DFT results

Formula, Space group, Case, measured, Method, Remark, Result
Sc2F3Br3, -, 2D form, -, HSE03, doubtful, valence band maximum below the vacuum level 6.85 eV
Ni3Fe2, C2/m, "(100) slab, 7.2 Å thick film", -, DFT-PBEsol, -, electron work function 4.40 eV
ordered In0.5Ga0.5N, P3m1, "(11-20) slab, 6.7 Å thick film", "In0.5Ga0.5N (alloy, wurtzite, P63mc): band gap 1.75 eV (film, 295 K, optical absorption)", DFT-PBEsol, -, computed VBM–CBM gap 0.92 eV
Sn4TiS10, -, "chlorine on the sulfur site (site 1 of 5) in a sheet, 5% Cl doping", -, DFT-HSE06, -, electron work function 5.58 eV
Ge3C, P63mc, "(10-10) surface, 9.3 Å film", -, r2SCAN+rVV10, doubtful: it includes the strain energy of another functional's geometry, γ_surf 0.76 J/m2
BiY2Sb, P4/mmm, -, -, DFT-PBE, -, elastic Debye temperature θD 234.2 K
GaInNAs, P3m1, "(11-20) slab, 5.4 Å thick film", -, DFT-PBEsol, -, computed VBM–CBM gap 0.20 eV
CdZn3S3Te, Pmm2, -, -, DFT-PBE, -, unit cell dimension a 4.066 angstrom; lattice constant b 4.067 angstrom; c 11.51 angstrom; density ρ 4.646 g/cm3; mean NN distance 2.446 angstrom; S–neighbour distance averaged over the 4 closest atoms 2.453 angstrom
NiPtGe2, P21/m, "(010) slab, 5.4 Å thick film", -, PET-OMat-S (machine-learned potential), -, γ_surf 1.15 J/m2
PtNi3Si4, Pm, -, -, DFT-PBEsol, -, unit cell dimension a 5.213 angstrom; lattice constant b 3.417 angstrom; c 5.660 angstrom
TaNb2C3, Immm, -, -, SevenNet-0 (machine-learned potential), -, atomic volume 11.4 Å³ per atom
SnSSe, Imma, "(110) slab, 10.6 Å thick film", -, DFT-PBEsol, -, computed Eg (direct) 0.512 eV
CoMnB2, I-4m2, "neutral antisite cobalt on the manganese sublattice, cell size N_atoms = 32", -, DFT-PBEsol, -, DOS within ~0.4 eV of EF 0.603 states/eV per atom; spin polarization ratio near the Fermi energy 11.26 %; net spin magnetisation per cell 12.2 Bohr magnetons; maximum spin magnetic moment on a single atom 1.598 Bohr magnetons
Al6WTi, C2/m, "neutral missing aluminum atom (next to 8 Al, 3 Ti and 1 W), 24-atom supercell, referenced to the pure elements", -, PET-OMat-S (machine-learned potential), -, defect formation energy 1.93 eV
Al4BSb5, Imm2, "(100) surface, 8.4 Å film", -, DFT-PBEsol, -, electron affinity χ 4.42 eV
Cu4NaSb2, R-3m, "(11-20) slab, 8.6 Å thick film", -, DFT-r2SCAN, doubtful: it includes the strain energy of another functional's geometry, γ_surf 0.72 J/m2